Calculated properties

formula, symmetry, system, experimental value, method, remark, atomic volume [Å³ per atom]
Ag5CuSn2, Pmm2, -, -, r2SCAN meta-GGA, -, 18.1
AuBiF₄, #65, -, -, PET-MAD-S 1.6+D3(BJ) (machine-learned potential), -, 18.8
KScPb₂Se₆, #38, -, -, MACE-MPA-0 (machine-learned potential), -, 36.6
TaNbMo₂S₈, #44, -, -, rev-vdW-DF2, -, 18.5
ordered TiGa₀.₅Al₀.₅, #65, +0.75% uniaxial strain along [010], -, DFT (PBEsol), -, 15.5
PbSi₄C₇, #174, -, -, PBE+D3(BJ), -, 13.4
Sn₂GeSeTe₂, #164, +1.6% biaxial strain in the (0001) plane, -, BLYP, -, 32.6
Mo₂Ni, #225, -, -, DFT (PBE), -, 15.8
Pt₃Cd₃Ga₂, #25, -0.8% uniaxial strain along [001], -, DFT (PBE), -, 18.5
AlBN₂, #8, +0.8% biaxial strain in the (100) plane, -, DFT-LDA, -, 8.9
Zn₂HgS₂Se, #156, -, -, Stillinger-Weber (force field), -, 22.3
orthorhombic SnS, #62, -, volume 24.54 Å³/atom (diffraction), rVV10, -, 25.9
La₅YO₉, #156, +1.2% biaxial strain in the (0001) plane, -, MACE-MPA-0+D3(BJ) (machine-learned potential), -, 15.8
HfGe₂SiO₈, #143, -, -, DFT (PBE), -, 19.3
MoSSe, #186, -, -, GFN1-xTB (tight binding), doubtful: it relaxed to a cell whose proportions differ from the given one's by over 8%, 18.9
Pb₂TiSnO₆, #25, at 8 GPa, -, DFT (PBEsol), -, 12.4